Simulation summary

Calculations on Te_Se in trigonal selenium (space group P3221) (substitution level 1/27) with HSE06@PBE yield a theoretical widest gap near the Fermi level of 0.835 eV and a theoretical gap between filled and empty levels of 0.835 eV. In experiments on undoped Se (P3121), the band gap is 1.8 eV (298 K).
Calculations on neutral V_Ge (site 1 of 2) in HfZrGe2O8 (space group I-4) (simulation box of 24 atoms) with r2SCAN yield a theoretical widest gap near the Fermi level of 2.957 eV and a theoretical gap between filled and empty levels of 1.213 eV.
With PBE, we obtain for HfZrO4 (space group I41/a) a theoretical widest gap near the Fermi level of 4.378 eV and a theoretical gap between filled and empty levels of 4.378 eV.
Calculations on InAlPAs (space group P3m1) with SCAN yield a theoretical widest gap near the Fermi level of 1.276 eV and a theoretical gap between filled and empty levels of 1.276 eV.
With PBEsol, we obtain for N_O in rutile tin dioxide (-0.8% (001) epitaxial strain, dopant fraction 1/16) a theoretical widest gap near the Fermi level of 0.809 eV and a theoretical gap between filled and empty levels of 0.809 eV. In the lab, undoped SnO2 (rutile, P42/mnm) shows a band gap of 3.8 eV (powder, UV-vis-NIR diffuse reflectance).
With HSEsol, we obtain for α-LiH2N (space group I-4) a theoretical widest gap near the Fermi level of 4.760 eV and a theoretical gap between filled and empty levels of 4.760 eV.
With vdW-DF-cx, we obtain for neutral Li_i in ScBi2AlO6 (space group R3) (simulation box of 40 atoms) a theoretical widest gap near the Fermi level of 2.708 eV and a theoretical gap between filled and empty levels of 0.000 eV.
Calculations on hafnium titanate (HfTiO4) (space group Cm) with PBE0 yield a theoretical widest gap near the Fermi level of 5.377 eV and a theoretical gap between filled and empty levels of 5.377 eV. In the lab, HfTiO4 (orthorhombic, Pbcn) shows an optical gap of 3.42 eV (film, as deposited, indirect allowed transition, XPS Hf:Ti 0.48:0.52, optical absorption).
With HSE06@PBE, we obtain for InGa2Al3N6 (space group Cm) a theoretical widest gap near the Fermi level of 3.374 eV and a theoretical gap between filled and empty levels of 3.374 eV.
With PBE+D3, we obtain for F_O (site 2 of 3) in Mg3Zn2HgO6 (space group C2) (substitution level 1/18) a theoretical widest gap near the Fermi level of 0.838 eV and a theoretical gap between filled and empty levels of 0.000 eV.
Calculations on C substituting for N in Al3NO3 (space group R-3m) (1 in 4) with PBE (remark: doubtful) yield a theoretical widest gap near the Fermi level of 2.166 eV.
With PBE, we obtain for Ag substituting for Ge in rutile GeO2 (space group P42/mnm) (25% Ag) a theoretical widest gap near the Fermi level of 0.457 eV and a theoretical gap between filled and empty levels of 0.000 eV. In experiments on undoped GeO2 (rutile, P42/mnm), the optical gap is 5.35 eV (direct-allowed transition).
Calculations on neutral V_O (site 3 of 4) in Mg5ZnO6 (space group Cmmm) (simulation box of 24 atoms) with PBE+D4 yield a theoretical widest gap near the Fermi level of 1.654 eV and a theoretical gap between filled and empty levels of 1.654 eV.
With r²SCAN+rVV10, we obtain for neutral V_As (site 3 of 6) in GaAl2As3 (space group Cm) (simulation box of 36 atoms) a theoretical widest gap near the Fermi level of 0.745 eV and a theoretical gap between filled and empty levels of 0.000 eV.
With LDA, we obtain for Sn2S3Se (space group Imm2) a theoretical widest gap near the Fermi level of 0.606 eV and a theoretical gap between filled and empty levels of 0.606 eV.
Calculations on Pb_In in ScInAlN3 (space group P3m1) (-1.5% (0001) epitaxial strain, dopant fraction 1/4) with HSE03 (remark: doubtful: the moment doesn't fit the electron count, so bands are partly filled on this k-mesh) yield a theoretical widest gap near the Fermi level of 0.550 eV, a theoretical gap between filled and empty levels of 0.000 eV, a net spin moment of the cell of 0.750 μB and a largest spin moment on one atom of 0.196 μB.
Calculations on a neutral O vacancy (site 2 of 8) in Zn2InAl3O8 (space group Cm) (28-atom cell) with r2SCAN yield a theoretical widest gap near the Fermi level of 1.421 eV and a theoretical gap between filled and empty levels of 1.421 eV.
Calculations on MgZn3S2Se2 (space group P3m1) with HSE06+D3(BJ) yield a theoretical widest gap near the Fermi level of 2.728 eV and a theoretical gap between filled and empty levels of 2.728 eV.
With RPBE, we obtain for Cs substituting for K in KRbH2 (space group P4/mmm) (1 in 8) a theoretical widest gap near the Fermi level of 2.853 eV and a theoretical gap between filled and empty levels of 2.853 eV.
With HSE06@PBE, we obtain for GaAl2PAs2 (space group P3m1) a theoretical widest gap near the Fermi level of 1.942 eV and a theoretical gap between filled and empty levels of 1.942 eV.
Calculations on a neutral Ga-on-P antisite (next to 2 Al, 1 Ga and 1 In) in In2Ga2AlP5 (space group Cm) (30-atom cell) with PBEsol yield a theoretical widest gap near the Fermi level of 0.911 eV and a theoretical gap between filled and empty levels of 0.000 eV.
Calculations on Na2Li2Ba3SrH12 (space group P-4m2) with r2SCAN yield a theoretical widest gap near the Fermi level of 2.364 eV and a theoretical gap between filled and empty levels of 2.364 eV.
Calculations on Ge4S2SeTe (space group Pm) with r2SCAN yield a theoretical widest gap near the Fermi level of 0.753 eV and a theoretical gap between filled and empty levels of 0.753 eV.
Calculations on zinc oxide (ZnO) (space group F-43m) with PBE+D3(BJ) yield a theoretical widest gap near the Fermi level of 0.895 eV and a theoretical gap between filled and empty levels of 0.895 eV. Experiment gives ZnO (F-43m) a band gap of 3.27 eV (zinc blende).